Computed values

When BaAgTeBr in P4/nmm, #129 is calculated with HSE06, the computed band gap is 1.61 eV. When scheelite-type AgReO4 is calculated with r2SCAN+rVV10, the computed band gap is 2.28 eV. We ran HSE06 on Na2BaAg2Se3 in P-4m2 and found that its computed band gap is 1.60 eV. When TlCl in Cmcm is calculated with G0W0 with spin-orbit coupling, the computed band gap is 3.74 eV. Experimentally, TlCl (Pm-3m) has a band gap of 3.2 eV (single crystal, luminescence excitation spectra).